Simulation summary

[HSE06] europium nickel germanide (EuNiGe3) (space group I4mm, tetragonal), (100) face, 6.4 Å film: computed E_g = 0.0 eV [lab value: bulk EuNiGe3 (I4mm): band gap = 0 eV (metallic, no gap)]
[HSE06] w-aluminium nitride, nickel substitutional on aluminum, 1 in 36: lattice parameter a = 3.107 Å, unit-cell edge length c = 4.973 Å, average bond length at the dopant site (4 nearest neighbors) = 1.932 Å, volumetric strain based on volume per atom = 0.181 %
[HSE06] SnGe4Si (space group Cm), (010) surface, 4.1 Å film, hydrogen-capped: VBM depth below vacuum = 5.3 eV
[HSE06] intermetallic Ba2CuZn (space group P63/mmc, hexagonal): average DOS within approximately ±0.2 eV of the Fermi level = 0.729 states/eV per atom
[PBEsol] LaCoO3 (lanthanum cobaltate) (space group Pnma, orthorhombic): mean atomic volume = 11 Å³/atom [lab value: LaCoO3 (Pm-3m): volume = 11.15 Å³/atom (diffraction)]
[optPBE-vdW] yttrium scandium tin oxide (Y2Sc4Sn3O2) (space group I4/mmm, tetragonal), germanium substitutional on tin (8-fold site), 1 in 9: average DOS within approximately ±0.4 eV of the Fermi level = 0.530 states/eV per atom
[r2SCAN] TaVAl6 (space group P4/mmm): average DOS within approximately ±0.4 eV of the Fermi level = 0.193 states/eV per atom
[HISS] hafnium tantalum aluminum carbide (Hf4Ta2Al3C3) (space group C2/c, monoclinic), neutral aluminum-site vacancy (site 1 of 2), 24-atom cell: average DOS within approximately ±0.4 eV of the Fermi level = 0.361 states/eV per atom
[HSE06] CdZn2S2Se (space group P63mc, hexagonal): lattice parameter a = 4.002 Å, unit-cell edge length c = 19.75 Å, density = 4.684 g/cm^3, average nearest-neighbor distance = 2.393 Å, shortest nearest-neighbor distance = 2.346 Å
[optB88-vdW] Ir3Rh5 (space group P4/mmm), (110) surface, 7.6 Å film: work function = 5.6 eV
[r2SCAN] LaPt4CuGa2 (space group C2/m): mean atomic volume = 17 Å³/atom
[r2SCAN] Ag2Cd4Tl2S7Cl (space group Cm, monoclinic), far pair: lattice parameter a = 25.11 Å, lattice parameter b = 8.396 Å, unit-cell edge length c = 8.370 Å, d_min(Cl–Cl) = 5.106 Å